Simulation summary

crystal, space group, theory, atomic volume [Å³/atom], expt.
hexagonal LiSrP, "P6₃/mmc, No. 194", r2SCAN, 22.2, -
monoclinic Y₅Mo₂O₁₂, "C2/m, No. 12", r2SCAN+U, 13.2, volume 13.10 Å³/atom (diffraction)
rhombohedral Li₂CaMgF₆, "R3̄, No. 148", r2SCAN, 11.7, -
tetragonal KAuO, "I4/mmm, No. 139", rev-vdW-DF2, 21.7, -